MS2 gives hexagonal molybdenum nitride MoN (space group P6$_{3}$/mmc, #194) (+0.75% uniaxial strain parallel to [0001]) a mean atomic volume of 10.0 Å³ per atom. When unstrained MoN (P63mc) is measured, the volume is 10.01 Å³/atom (diffraction).
AM05 gives chalcopyrite As$_{2}$MgSi a mean atomic volume of 23.5 Å³ per atom.
r²SCAN predicts that SrMoF6 (space group R-3) has a mean atomic volume of 20.8 Å³ per atom.
LDA gives tetragonal Ti-Nb compound TiNb$_{3}$ (space group P4/nmm, #129) a mean atomic volume of 16.7 Å³ per atom.
HSE gives TlKHgTe (space group F-43m) a mean atomic volume of 34.7 Å³ per atom.
optB88-vdW gives rhombohedral Ca-Rh-Pt compound Ca$_{2}$RhPt$_{3}$ (space group R$\bar{3}$m, #166) a mean atomic volume of 18.7 Å³ per atom.
CHGNet 0.3.0 (machine-learned potential) gives Ca5B3O9F (space group Cm) (at 2 GPa) a mean atomic volume of 12.7 Å³ per atom. In the lab, Ca5B3O9F (Cm) at ambient pressure shows a volume of 12.59 Å³/atom (diffraction).
N12 predicts that tetragonal Sr-Ga-Al compound SrGa$_{3}$Al$_{4}$ (space group P4/mmm, #123) has a mean atomic volume of 19.4 Å³ per atom.
r2SCAN+D3(BJ)-ATM gives trigonal MoReS$_{3}$Te (space group P3m1, #156) (at a pressure of 3 GPa) a mean atomic volume of 18.4 Å³ per atom.
r²SCAN predicts that tetragonal CHfNTi (space group I$\bar{4}$m2, #119) has a mean atomic volume of 11.0 Å³ per atom.
r²SCAN gives orthorhombic Nb-Cu compound Nb$_{3}$Cu (space group Cmmm, #65) a mean atomic volume of 16.5 Å³ per atom.
LDA gives HfAuAl (space group F-43m) a mean atomic volume of 19.6 Å³ per atom.
r2SCAN+rVV10 predicts that monoclinic strontium magnesium cobalt oxide Sr$_{3}$MgCo$_{2}$O$_{6}$ (space group C2, #5) (remark: not the ground state) has a mean atomic volume of 15.0 Å³ per atom.
rev-vdW-DF2 gives hexagonal scandium selenide ScSe (space group P$\bar{6}$m2, #187) a mean atomic volume of 20.4 Å³ per atom. Experiment gives ScSe (Fm-3m) a volume of 20.09 Å³/atom (diffraction).
r²SCAN gives tetragonal zirconium palladium arsenide Zr$_{2}$PdAs$_{3}$ (space group P$\bar{4}$m2, #115) a mean atomic volume of 18.9 Å³ per atom.
r2SCAN+D3(BJ) predicts that rhombohedral vanadium sulfide VS$_{2}$ (space group R$\bar{3}$m, #166) has a mean atomic volume of 17.8 Å³ per atom.
GGA-PBEsol predicts that tetragonal copper mercury lead selenide Cu$_{2}$HgPbSe$_{4}$ (space group I$\bar{4}$2m, #121) has a mean atomic volume of 24.9 Å³ per atom.
r²SCAN gives AgCd2GaTe4 (space group I-42m) a mean atomic volume of 32.9 Å³ per atom.
MS-PBEl gives WRhPt (space group Imm2) a mean atomic volume of 14.6 Å³ per atom.
GGA-PBEsol predicts that orthorhombic KNa$_{2}$RbSSe (space group Imm2, #44) has a mean atomic volume of 27.9 Å³ per atom.
PET-OMat-S (machine-learned potential) gives trigonal barium lead sulfide Ba$_{2}$PbS$_{3}$ (space group P$\bar{3}$m1, #164) a mean atomic volume of 31.4 Å³ per atom.
HSE predicts that monoclinic W-Nb compound WNb$_{5}$ (space group C2/m, #12) has a mean atomic volume of 17.4 Å³ per atom.
EAM (force field) gives tetragonal W-Pd compound WPd$_{4}$ (space group I4/m, #87) a mean atomic volume of 15.5 Å³ per atom.
GGA-PBEsol gives hexagonal Hf-Pd-Mg compound HfPd$_{2}$Mg (space group P6$_{3}$/mmc, #194) a mean atomic volume of 17.3 Å³ per atom.
GGA-PBEsol gives MnP-type NiSi (space group Pnma) (+3% biaxial strain in the (001) plane) a mean atomic volume of 12.1 Å³ per atom. In the lab, unstrained NiSi (Pnma) shows a volume of 12.10 Å³/atom (diffraction).
r²SCAN gives monoclinic Gd3RbK2S6 (space group C2/m, #12) a mean atomic volume of 27.1 Å³ per atom.
GGA-PBEsol predicts that tetragonal Co$_{2}$GeLaSi (space group I4mm, #107) (remark: doubtful: it relaxed to a cell whose proportions differ from the given one's by over 8%) has a mean atomic volume of 16.1 Å³ per atom.
HSE gives Fe3Ga (space group Immm) (-1% uniaxial strain along [010]) a mean atomic volume of 13.0 Å³ per atom. In experiments on unstrained Fe3Ga (Pm-3m), the volume is 12.45 Å³/atom (diffraction).
PET-OMat-S (machine-learned potential) predicts that monoclinic mercury gold bismuth arsenide HgAuBi$_{2}$As$_{2}$ (space group Pm, #6) has a mean atomic volume of 27.4 Å³ per atom.
r²SCAN predicts that orthorhombic magnesium niobium nitride Mg$_{3}$NbN$_{3}$ (space group Cmcm, #63) has a mean atomic volume of 13.1 Å³ per atom.
r²SCAN gives hexagonal tin lead silicide Sn$_{2}$PbSi (space group P$\bar{6}$m2, #187) a mean atomic volume of 32.5 Å³ per atom.
HISS predicts that 1T-PdSe2 (space group P-3m1) has a mean atomic volume of 20.5 Å³ per atom. Experimentally, PdSe2 (Pbca) has a volume of 21.20 Å³/atom (diffraction).